First-principles data

DFT-PBE gives ordered Ge$_{0.25}$Si$_{0.75}$ [Fmm2, no. 42] a unit cell dimension a of 3.913 Å, a b-axis length of 9.532 Å, a cell length c of 9.648 Å, a crystal density of 2.896 g/cm3 and a ⟨d$_{NN}$⟩ of 2.383 Å.

SevenNet-0 (machine-learned potential) gives HfTaW [Imma, no. 74] a Hill shear modulus of 38.13 GPa and a VRH-averaged elastic modulus E of 107.2 GPa.

DFT-PBE gives CsCdF2I [Pmmm] (+0.5% biaxial strain in the (001) plane) an electron band mass of 0.37 m₀.

DFT-PBE predicts that CrN [P$\bar{6}$m2, no. 187] has a crystal density of 6.796 g/cm3, a ⟨d$_{NN}$⟩ of 2.019 Å, a unit cell dimension a of 2.678 Å, a cell length c of 2.596 Å and a Cr-site bond length averaged over the 6 nearest neighbours of 2.019 Å. As measured, CrN (cubic, Fm-3m) has a density of 6.14 g/cm³ (theoretical).

PET-MAD-S 1.6 (machine-learned potential) predicts that AlAsGaSb [P3m1, no. 156] (remark: without LO-TO splitting) has a highest Γ-point phonon frequency of 325 cm-1.

GFN1-xTB (tight binding) predicts that Ge$_{13}$Sn [Cm, no. 8] has a V/N of 24.8 Å³ per atom.

DFT-r2SCAN gives ordered Ge$_{0.125}$Si$_{0.875}$C [R3m, no. 160] (+0.8% biaxial strain in the (0001) plane) a V/N of 10.7 Å³ per atom.

DFT (LDA) gives AlCoCuIr [F$\bar{4}$3m, no. 216] (remark: doubtful: it includes the strain energy of another functional's geometry) a ΔE$_{f}$ of -0.30 eV atom⁻¹.

HSE06@PBE gives rhombohedral Ba$_{2}$BiO$_{6}$Ta (-2% biaxial strain in the (0001) plane) a calculated minimum direct energy gap of 3.823 eV. Experimentally, Ba2BiO6Ta (R-3) has a band gap of 3.2 eV (film, 40 nm, optical absorption).

DFT-r2SCAN predicts that fluorite O$_{2}$Th (+1.8% shear strain between [001] and [110]) has a ⟨d$_{NN}$⟩ of 2.409 Å, a d$_{min}$(O–first shell) of 2.409 Å and a largest O–ligand distance in the first coordination shell of 2.443 Å.

GFN1-xTB (tight binding) predicts that ordered InP$_{0.5}$As$_{0.5}$ [P$\bar{4}$m2, no. 115] (+4.5% uniaxial strain along [001], other dimensions held) (remark: without LO-TO splitting) has a highest Γ-point phonon frequency of 303 cm-1.

DFT-PBE gives Ru4Ge3Si [R3] (remark: doubtful: it includes the strain energy of another functional's geometry) a ΔE$_{f}$ of -0.33 eV atom⁻¹.